First-principles data

wurtzite cadmium telluride [P63mc, no. 186] was studied in Stillinger-Weber (force field) (remark: without LO-TO splitting), where its highest optical phonon frequency at Γ equals 204 cm^-1. Measurements on CdTe (F-43m) find a highest zone-centre phonon of 141 cm⁻¹ (Raman scattering).
Within GFN1-xTB (tight binding), ordered Sn0.1Ge0.9 [Imm2, no. 44] (remark: without LO-TO splitting) is found to have a highest optical phonon frequency at Γ of 239 cm^-1.